| compound | symmetry | system | expt. | method | computed largest energy gap near the Fermi level [eV] | computed HOMO-LUMO gap [eV] |
|---|---|---|---|---|---|---|
| MgZnSe2 | R3m | Ag substituting for Zn, 1 in 7 | - | GGA-PBE | 1.423 | 0.000 |
| selenious anhydride | No. 26 | nitrogen atom occupying an oxygen lattice site (N_O) (site 1 of 3), on 1 of 16 sublattice sites | - | PBE+D3 | 2.163 | 0.882 |
| hexagonal LaCl3 | P63/m | - | band gap 7.0 eV | LDA | 3.669 | 3.669 |
| Al8P3As5 | Cm | S substituting for As (site 3 of 5), 1 in 10 | - | GGA-PBE | 1.235 | 0.000 |